Computed values

| Crystal | Symmetry | System | lab value | Method | Remark | Result |
|---|---|---|---|---|---|---|
| Fe<sub>6</sub>LuGe<sub>3</sub>Si<sub>3</sub> | P-6m2 | +0.8% uniaxial strain along [0001] | - | DFT-PBEsol | - | average volume per atom 12.7 Å³/atom |
| manganese tungsten oxide | P2/c | - | - | r2SCAN+rVV10 | - | total magnetic moment per atom 0.83 Bohr magnetons per atom |
| GeSSe | - | two-dimensional (2D) nanosheet | - | PBE+D3(BJ) | doubtful | IP 5.93 eV |
| CoFe<sub>3</sub> | Cmmm | -1.5% uniaxial strain along [010] | unstrained CoFe3 (phase not stated): saturation moment per atom 2.5 μB (approximate peak value of Fe-Co alloys near this composition) | DFT-PBE | - | total magnetic moment per atom 2.29 Bohr magnetons per atom |
| iron monoxide | Fm-3m | +1.6% biaxial strain in the (111) plane | - | DFT (LDA) | - | total magnetic moment per atom 2.00 Bohr magnetons per atom |
| rock-salt GeC | Fm-3m | +3% biaxial strain in the (001) plane | - | DFT-PBEsol | - | frequency of the lowest Γ-point optical mode (negative values denote imaginary frequencies) -187.2 cm⁻¹ |
| Ho<sub>3</sub>LaN<sub>4</sub> | Pm-3m | - | - | DFT (r2SCAN) | - | average volume per atom 15.5 Å³/atom |
| CoSrSO<sub>2</sub> | P4/mmm | - | - | DFT-PBE | - | E<sub>f</sub> -1.14 eV per atom |
| Hg<sub>3</sub>CdMg<sub>2</sub>O<sub>6</sub> | R3 | +2% biaxial strain in the (0001) plane, other dimensions held | - | PBE+D4 | doubtful: it includes the strain energy of another functional's geometry | strain energy -1.866 meV per atom |
| RuNiGe4 | R-3m | - | - | DFT-PBEsol | - | average volume per atom 15.9 Å³/atom |
| calcium magnesium nitride | P-3m1 | - | a = 3.54, c = 6.091 Å | DFT-PBE | - | cell parameter a 3.556 Å; unit-cell parameter c 6.119 Å; ρ 2.892 g/cm³; mean NN distance 2.229 Å |
| WReS<sub>2</sub>Se<sub>2</sub> | P3m1 | at 1.5 GPa | - | PBE+D3(BJ) | - | average DOS within approximately ±0.2 eV of the Fermi level 0.462 states/eV per atom |
| Y4Co4CuP8 | Amm2 | - | - | DFT-PBE | - | total magnetic moment per atom 0.12 Bohr magnetons per atom |
| Sn<sub>2</sub>K<sub>2</sub>Se<sub>5</sub> | C2/c | at 1.5 GPa | - | DFT (r2SCAN) | - | directionally averaged hole effective mass (harmonic mean) 0.943 mₑ |
| Al<sub>2</sub>LuLaO<sub>6</sub> | R32 | - | - | SevenNet-l3i5+D3(BJ) (machine-learned potential) | without LO-TO splitting | highest optical phonon frequency at Γ 745 cm⁻¹ |
| ScGe2SbTe5 | P3m1 | +1% biaxial strain in the (0001) plane | - | rev-vdW-DF2 | - | cell parameter a 4.256 Å; unit-cell parameter c 16.93 Å; ρ 5.940 g/cm³; mean NN distance 2.942 Å; shortest Sc nearest-neighbour distance 2.896 Å; distance from Sc to its farthest first-shell neighbor 3.026 Å |
| germanium(II) selenide | - | two-dimensional (2D) nanosheet, -2% biaxial strain in its plane | - | PW91 | - | strain energy 6.160 meV per atom; avg. in-plane σ<sub>2D</sub> (tension > 0) -1.159 N/m |
| TiHfN | Cmmm | +3.6% uniaxial strain along [001] | - | DFT-PBEsol | - | average DOS within approximately ±0.2 eV of the Fermi level 0.483 states/eV per atom; strain energy 19.54 meV per atom; σ (uniaxial, tension positive) 12.49 GPa |
| orthorhombic NiNd2P2 | Cmc2_1 | - | - | DFT-PBE | - | E<sub>f</sub> -1.20 eV per atom |
| WCrN<sub>2</sub> | Pmm2 | -2% uniaxial strain along [010] | - | revPBE | - | average DOS within approximately ±0.2 eV of the Fermi level 0.610 states/eV per atom; avg. Fermi velocity v<sub>F</sub> 3.389 10⁵ m/s |
| LiSrAlF6 | P312 | - | - | PET-MAD-S 1.6 (machine-learned potential) | - | average volume per atom 12.7 Å³/atom |
| tetragonal lithium indate | - | +2.4% biaxial strain in the (001) plane | unstrained LiInO2 (tetragonal, α-LiFeO2 type, I41/amd): a = 4.316, c = 9.347 Å (X-ray diffraction) | DFT-PBEsol | - | cell parameter a 4.443 Å; unit-cell parameter c 8.967 Å; ρ 5.769 g/cm³; mean NN distance 2.166 Å; shortest O nearest-neighbour distance 2.146 Å; distance from O to its farthest first-shell neighbor 2.224 Å |
| CuGaPCl | I212121 | -1.5% biaxial strain in the (001) plane, other dimensions held | - | DFT-PBE | - | theoretical band gap 0.76 eV |
| MgSO4 | Cmcm | -1.5% biaxial strain in the (001) plane, other dimensions held | - | DFT-PBEsol | - | strain energy 4.362 meV per atom; mean in-plane stress σ<sub>∥</sub> (positive = tensile) -3.674 GPa |